| crystal | space group | case | functional | result | measured |
|---|---|---|---|---|---|
| AuAlTe<sub>2</sub> | I-42d, tetragonal | - | r2SCAN | calculated band gap 0.73 eV | - |
| CsPd<sub>4</sub>Si<sub>4</sub> | I4/m, tetragonal | - | r2SCAN+rVV10, from the optical spectrum | plasma energy of the free electrons 3.03 eV | - |
| Ag<sub>28</sub>O<sub>9</sub> | P-42m, tetragonal | wavelength: 555, thickness: 200 | r2SCAN | yellowness b* 12; chroma C* 17; share of sunlight that a flat surface absorbs 58 %; transmittance of daylight through a film 200 nm thick 1 %; width of the hyperbolic range of photon energy 0.31 eV; contrast of the reflectance between polarisations at 555 nm 23 points | - |
| AgP<sub>8</sub>I | Pc, monoclinic | - | r2SCAN | density-of-states mass of the electrons 0.42 mₑ; electron mass in the lightest direction 0.14 mₑ; electron mass in the heaviest direction 1.03 mₑ; electrons' distance to the next band at their edge 0.36 eV; density-of-states mass of the holes 1.32 mₑ; hole mass in the lightest direction 0.14 mₑ | - |
| ZnAs | F-43m | - | r2SCAN+rVV10, from the optical spectrum | plasma energy of the free electrons 6.40 eV | - |
| NaBP<sub>2</sub>O<sub>7</sub> | P2/c, monoclinic | - | HSE06, on the structure from r2SCAN+rVV10 | electronic permittivity in HSE06 2.10 | - |
| niobium diantimonide | C2/m, monoclinic | - | r2SCAN | width of the hyperbolic range of photon energy 0.00 eV; chroma C* 3; lightness L* 76; redness a* 1; yellowness b* -3; share of sunlight that a flat surface absorbs 51 % | - |
| sodium aluminum hydride | Cmc2<sub>1</sub>, orthorhombic | - | HSE06 | calculated least direct gap 3.20 eV | - |
| SnGeO3 | P-31m | - | r2SCAN | magnetic moment 0.00 μB/atom | - |
| Rb2Hf3O7 | P2/m | - | HSE06 | calculated least direct gap 5.83 eV | - |
| Ti<sub>2</sub>GaC MAX phase | P6<sub>3</sub>/mmc, hexagonal | - | PBEsol | density 5.52 g/cm³; states at Fermi level 0.32 per eV per atom | - |
| BaAg<sub>2</sub>S<sub>2</sub> | P-3m1, trigonal | - | optB86b-vdW | formation energy -0.94 eV/atom | - |
| Sr<sub>2</sub>PdTiO<sub>6</sub> | R-3, rhombohedral | - | HSE06 | calculated band gap 3.45 eV | - |
| Sc<sub>3</sub>As<sub>2</sub>S | Immm, orthorhombic | - | r2SCAN | resistivity at 300 K of a square wire 8 nm wide in r2SCAN 29.5 μΩ cm | - |
| K<sub>2</sub>CoInH<sub>6</sub> | Fm-3m, cubic | - | r2SCAN | density-of-states mass of the electrons 6.19 mₑ; electron mass in the lightest direction 0.43 mₑ; electron mass in the heaviest direction 0.43 mₑ; electrons' distance to the next band at their edge 0.79 eV; density-of-states mass of the holes 0.59 mₑ; hole mass in the lightest direction 0.20 mₑ | - |
| RbBeB3N4 | Pmm2 | - | r2SCAN | density 2.35 g/cm³; energy above competing phases -86 meV/atom; cohesive energy 5.94 eV/atom | - |
| magnesium orthotellurate | R3, rhombohedral | - | derived from a switching path (energies and Berry phases in r2SCAN) | ideal switching field over the depolarising field P/ε0 9.65 %; depth of the polar well as a share of the barrier 51 % | - |
| LiRuGa<sub>2</sub> | P4/mmm, tetragonal | - | PBEsol | volume 13.5 Å³/atom | LiRuGa2 (Fm-3m): volume 14.03 Å³/atom (diffraction) |
| ReGa3 | Cmmm | - | PBE, from the Fermi surface | mean plasma frequency 1.56 eV | - |
| WMoSeS<sub>3</sub> | P3m1, trigonal | start: r²SCAN | G0W0 from r2SCAN | least direct gap by G0W0 from r2SCAN 1.90 eV; excess of the least direct gap over the band gap by G0W0 from r2SCAN 0.22 eV | - |
| LuZnPO | P4/nmm, tetragonal | temperature: 300 | Boltzmann equation in PET-MAD (on a structure that the potential relaxed and DFT didn't) | mean lattice thermal conductivity at 300 K by the Boltzmann equation in a learned potential 6.40 W/(m K); lattice thermal conductivity in its best direction at 300 K by the Boltzmann equation in a learned potential 8.50 W/(m K); lattice thermal conductivity in its worst direction at 300 K by the Boltzmann equation in a learned potential 2.20 W/(m K); ratio of the best direction's lattice thermal conductivity to the worst's at 300 K by the Boltzmann equation in a learned potential 3.90; mean lattice thermal conductivity with one isotope of each element at 300 K by the Boltzmann equation in a learned potential 6.50 W/(m K); mean width of the phonons, as a share of their frequency, at 300 K by the Boltzmann equation in a learned potential 2.0 % | - |
| Li<sub>5</sub>S<sub>2</sub>Cl | P3m1, trigonal | - | r2SCAN | volume 16.9 Å³/atom | - |
| TlWB<sub>3</sub>O<sub>8</sub> | P1, triclinic | - | PBEsol | density 4.66 g/cm³ | - |
| strontium metaniobate | P-3, trigonal | - | HSE06 | static dielectric constant 18.1 | SrNb2O6 (P21/c): static permittivity 28 (polycrystal, 92% dense, 295 K, dielectric spectroscopy) |